According to B3LYP, monoclinic CaAl2O4 (space group P2_1/m) has a volume of 10.5 Å³/atom. As measured, CaAl2O4 (P21/c) has a volume of 12.76 Å³/atom (diffraction).

According to r2SCAN meta-GGA, monoclinic CaLaMgTaO6 (space group Pc) has a volume of 12.3 Å³/atom.

At the r²SCAN+rVV10 level, Zr3AsTe3 (space group R3m) shows a volume of 26.0 Å³/atom.

According to r2SCAN meta-GGA, tetragonal K2PtBr4 (space group P4/mmm) has a volume of 34.0 Å³/atom.